DFT results

Q: What does MS1 give for Co2Fe3Zr in Imm2?
A: The calculated electronic band gap is 0.00 eV.

Task: estimate the HSE result for GeO6Se2 in P21/c ((100) in-plane biaxial strain of -0.5%).
Answer: calculated electronic band gap 5.84 eV
Measurements on unstrained GeO6Se2 (P21/c) find a band gap of 5.27 eV (powder, optical diffuse reflectance).

Q: What does optB88-vdW give for BaRh2Sb in R-3m?
A: The average DOS within approximately ±0.2 eV of the Fermi level is 0.454 states/eV per atom and the ⟨vF⟩ is 4.058 10⁵ m/s.

Q: What does PET-OMAD-S (machine-learned potential) give for AgSe2Y in P3m1 (remark: without LO-TO splitting)?
A: The ω_max(Γ) is 207 cm⁻¹.

Task: estimate the r²SCAN result for MoSi4W in P4/mmm.
Answer: formation energy -0.39 eV/atom

Task: estimate the EAM (force field) result for Co4Cu2Ni5Pt in I4/mmm.
Answer: bulk modulus 169 GPa

Task: estimate the r²SCAN result for BeCd2MgSSe3 in Pm.
Answer: lowest q = 0 optical phonon frequency ν_opt (minus sign if imaginary) 25.99 cm⁻¹

Q: What does HSE give for InScAl6N8 in P3m1?
A: The calculated Eg^dir is 2.626 eV.

Task: estimate the GGA-PBEsol result for LiCdSeCl in R3m.
Answer: atomic volume 25.4 Å3/atom

Q: What does r²SCAN give for FeB-type SiTi in Pnma ((001) in-plane biaxial strain of -0.5%)?
A: The a-axis lattice constant is 6.474 Å, the b is 3.615 Å, the c-axis lattice parameter is 5.000 Å, the crystallographic density Dx is 4.311 g/cm3, the nearest-neighbor distance averaged over all atoms is 2.473 Å and the shortest Ti–neighbor distance in the first coordination shell is 2.562 Å.
When SiTi (Pnma) is measured, a = 6.55, b = 3.64, c = 4.99 Å (published cell of synthetic SiTi, on the paper's own axes). When unstrained SiTi (orthorhombic, Pnma) is measured, the density is 4.24 g/cm³.

Task: estimate the PET-MAD-S 1.6 (machine-learned potential) result for In3PSe3TeZn in P1.
Answer: formation energy -0.62 eV/atom

Task: estimate the PET-OMat-S (machine-learned potential) result for PdPtScZn in I-4m2.
Answer: lowest q = 0 optical phonon frequency ν_opt (minus sign if imaginary) 97.92 cm⁻¹

Task: estimate the SevenNet-0+D3(BJ) (machine-learned potential) result for LaLuO3 in P63/mmc.
Answer: atomic volume 16.0 Å3/atom

Task: estimate the GGA-PBEsol result for CrRh5 in Cmmm (remark: without LO-TO splitting).
Answer: ω_max(Γ) 269 cm⁻¹

Q: What does PET-OMat-S (machine-learned potential) give for CaGeIr2Ti in I-4m2?
A: The G_VRH is 31.99 GPa, the Hill Young's modulus EH is 88.46 GPa, the single-crystal elastic constant C11 is 140.9 GPa, the single-crystal elastic constant C12 is 108.6 GPa, the single-crystal elastic constant C13 is 110.9 GPa and the single-crystal elastic constant C33 is 212.0 GPa.

Task: estimate the MACE-MPA-0 (machine-learned potential) result for GaInO4Zn in R3m (at p = 8 GPa).
Answer: atomic volume 11.6 Å3/atom